Calculated properties

According to HSE06, ScInGa2O6 [P-3m1] (+2% biaxial strain in the (0001) plane, other dimensions held) has a computed VBM–CBM gap of 3.47 eV.
According to HSE06, Pb2ZrTiO6 [R3m] has a computed VBM–CBM gap of 4.08 eV.
According to LDA, ordered Sb₂Se₀.₅S₀.₅ [P-3m1] (on the lattice of Bi4SeS) has a computed VBM–CBM gap of 0.00 eV.
According to HSE06@PBE, ordered CaS₀.₅Se₀.₅ [P-6m2] has a computed VBM–CBM gap of 3.64 eV.
At the PBEsol level, alpha-cristobalite GeO2 [P41212] shows a computed VBM–CBM gap of 2.97 eV. In experiments on GeO2 (rutile, P42/mnm), the band gap is 4.68 eV (10 K, optical absorption).
According to PBEsol, InGaAsSb [Pmm2] (+1.6% biaxial strain in the (100) plane, other dimensions held) has a computed VBM–CBM gap of 0.00 eV.
At the GW (G0W0 from PBE) level, stishovite (SiO₂) (+3% uniaxial strain along [100], other dimensions held) shows a computed VBM–CBM gap of 7.46 eV. In experiments on unstrained SiO2 (P42/mnm), the optical gap is 8.75 eV (single crystal, 290 K, optical absorption threshold).
According to HSE06@PBE, spinel CdY₂Se₄ (+0.75% shear strain between [110] and [001]) has a computed VBM–CBM gap of 1.48 eV.
According to r²SCAN, SrNb₂C₂ [P2/m] (-1% biaxial strain in the (010) plane) has a computed VBM–CBM gap of 0.00 eV.
According to PBE0@PBE, CdZnSn₂O₆ [R3] (+0.5% biaxial strain in the (0001) plane) has a computed VBM–CBM gap of 3.58 eV.
According to PBE, SnCdSe2 [P3m1] has a computed VBM–CBM gap of 0.67 eV.
At the LDA level, TiBi₂S₆ [Fdd2] (+0.75% biaxial strain in the (001) plane) (remark: doubtful: it relaxed to a cell whose proportions differ from the given one's by over 8%) shows a computed VBM–CBM gap of 0.64 eV.
According to PBE+D3(BJ), BiSb₃Te₆ [R3m] (+1.5% biaxial strain in the (0001) plane, other dimensions held) has a computed VBM–CBM gap of 0.00 eV. When unstrained BiSb3Te6 (alloy, R-3m) is measured, the band gap is 0.17 eV (FTIR absorption edge).
According to LDA, IF₃ [Cmc2₁] (+1.5% shear strain between [001] and [010]) has a computed VBM–CBM gap of 1.62 eV.
At the LDA level, Bi-II shows a computed VBM–CBM gap of 0.00 eV. Experimentally, Bi (phase not stated) has a band gap of 0.8 eV (monolayer, planar honeycomb bonded to SiC(0001), topologically nontrivial gap).
At the PBE+D3 level, LiCH3Se3 [Pna21] shows a computed VBM–CBM gap of 1.96 eV.